Q: What does DFT-r2SCAN give for langasite-type Ba₃Ga₃NbSi₂O₁₄?
A: The volume is 14.3 Å³/atom.

Q: What does DFT-r2SCAN give for Ag2 Al1 Ga1 O4 (P3̄m1, No. 164)?
A: The volume is 11.5 Å³/atom.

Task: estimate the DFT-r2SCAN result for In1 Sc1 Te3 (R3m, No. 160).
Answer: volume 34.1 Å³/atom

Q: What does DFT-r2SCAN give for O9 Sb2 Sr3 Zn1 (P3̄m1, No. 164)?
A: The volume is 12.8 Å³/atom.

Task: estimate the r²SCAN+rVV10 result for Be3 Te4 Zn1 (P4̄3m, No. 215).
Answer: volume 23.8 Å³/atom

Q: What does DFT-r2SCAN give for H4 Na2 O7 Te2 (P1̄, No. 2)?
A: The volume is 13.0 Å³/atom.

Q: What does DFT-r2SCAN give for Al1 Cu1 Fe1 (P4/nmm, No. 129)?
A: The volume is 12.3 Å³/atom.

Task: estimate the DFT-r2SCAN result for Fe3 Ge1 Ni12 (P4/mmm, No. 123).
Answer: volume 10.9 Å³/atom

Q: What does DFT-r2SCAN give for C11b MoSi₂?
A: The volume is 13.4 Å³/atom.
Experiment gives it a volume of 13.42 Å³/atom (diffraction).

Q: What does DFT-HSE06 give for Ba1 O8 V3 (P2₁/m, No. 11)?
A: The volume is 13.6 Å³/atom.

Task: estimate the r²SCAN+rVV10 result for CoSeO₄·5H₂O (P1̄, No. 2).
Answer: volume 8.8 Å³/atom

Task: estimate the DFT-r2SCAN result for Ag2 S3 Si1 (Cmc2₁, No. 36).
Answer: volume 21.3 Å³/atom

Task: estimate the DFT-r2SCAN result for Ge4 La3 Ni4 (Immm, No. 71).
Answer: volume 19.3 Å³/atom

Task: estimate the DFT-r2SCAN result for SrLaZnRuO6 (P21).
Answer: volume 12.4 Å³/atom

Q: What does r²SCAN+U give for Fe1 O12 Rh3 Sr6 (R32, No. 155)?
A: The volume is 13.3 Å³/atom.

Task: estimate the DFT-r2SCAN result for Fe9 La1 Si4 (I4/mcm, No. 140).
Answer: volume 13.5 Å³/atom

Task: estimate the DFT-r2SCAN result for Co4Al5Si (C2/m).
Answer: volume 13.0 Å³/atom

Task: estimate the DFT-r2SCAN result for scheelite-type CaSeO₄.
Answer: volume 12.4 Å³/atom

Q: What does DFT-r2SCAN give for Zn3MnSe4 (P-43m)?
A: The volume is 23.4 Å³/atom.

Task: estimate the DFT-r2SCAN result for Ni2TaAl (Fm-3m).
Answer: volume 13.1 Å³/atom

Task: estimate the r²SCAN+rVV10 result for Cs2Ca3I8 (C2/m).
Answer: volume 49.2 Å³/atom

Task: estimate the DFT-r2SCAN result for Bi1 O7 Ru2 (I2₁2₁2₁, No. 24).
Answer: volume 13.2 Å³/atom

Q: What does DFT-r2SCAN give for Fe14 Ge1 Zn1 (Cmmm, No. 65)?
A: The volume is 11.9 Å³/atom.

Q: What does r²SCAN+U give for Cr4 Fe1 Mg1 O8 (F4̄3m, No. 216)?
A: The volume is 10.5 Å³/atom.

Task: estimate the DFT-r2SCAN result for LaRu2Ge2 (I4/mmm).
Answer: volume 18.8 Å³/atom

Q: What does DFT-r2SCAN give for Al1 Fe7 (Fm3̄m, No. 225)?
A: The volume is 12.2 Å³/atom.

Task: estimate the r²SCAN+rVV10 result for Nd1 Ru1 Si3 (I4mm, No. 107).
Answer: volume 17.5 Å³/atom

Q: What does r²SCAN+rVV10 give for Ba2IrO5 (Pnma)?
A: The volume is 14.8 Å³/atom.

Q: What does DFT-HSE06 give for Mn1 Na2 O8 Sn3 (R3m, No. 160)?
A: The volume is 14.2 Å³/atom.

Task: estimate the DFT-r2SCAN result for Sc2IrGe2 (C2/m).
Answer: volume 18.1 Å³/atom

Task: estimate the DFT-r2SCAN result for Na1 O3 P1 (P1̄, No. 2).
Answer: volume 12.6 Å³/atom
Experimentally, Na1 O3 P1 (P21/c) has a volume of 13.00 Å³/atom (diffraction).

Task: estimate the DFT-r2SCAN result for Ge3 Mg1 P1 Rh6 (P6̄m2, No. 187).
Answer: volume 14.7 Å³/atom